Li2PtBi in F-43m was studied in r2SCAN, where its V/N equals 17 Å3/atom.

Within r2SCAN+U, BFO in P4_1 is found to have a V/N of 14 Å3/atom. Experiment gives BiFeO3 (R3c) a volume of 12.40 Å³/atom (10 K, diffraction).

Within r2SCAN+U, Cd2VO3(PO4) in P2_1/m is found to have a theoretical band-gap energy of 3.1 eV.

LiNbO3-type FeScO3 in R3c was studied in r2SCAN+rVV10, where its volumetric mass density equals 4.60 g/cm³, its E_compound − E_competing phases equals 36 meV per atom and its cohesive energy Ec equals 6.32 eV atom⁻¹.

Within r2SCAN, PbReO3 in Imma is found to have a V/N of 13 Å3/atom.

Within r2SCAN, ordered Cs0.5Rb0.5O in C222_1 is found to have a magnetic moment per atom of 0.0 μB per atom.

CsAcMgPoTe2 in Cmcm was studied in r2SCAN, where its E_f equals -1.5 eV atom⁻¹.

Y4Cu3O4Se4 in P-42m was studied in PBE, where its magnetic moment per atom equals 0.0 μB per atom.

PtSnTe in Pca2_1 was studied in HSE06, where its theoretical minimum direct energy gap equals 0.38 eV.

Within r2SCAN, ScNiAl in Cmcm is found to have a volumetric mass density of 4.71 g/cm³, a cohesive energy Ec of 4.71 eV atom⁻¹ and an electronic DOS g(EF) of 0.60 per eV per atom.

CaAl2Se4 in Cccm was studied in r2SCAN, where its magnetic moment per atom equals 0.0 μB per atom.

Within r2SCAN, InAlO3 in C2/m is found to have a magnetic moment per atom of 0.0 μB per atom.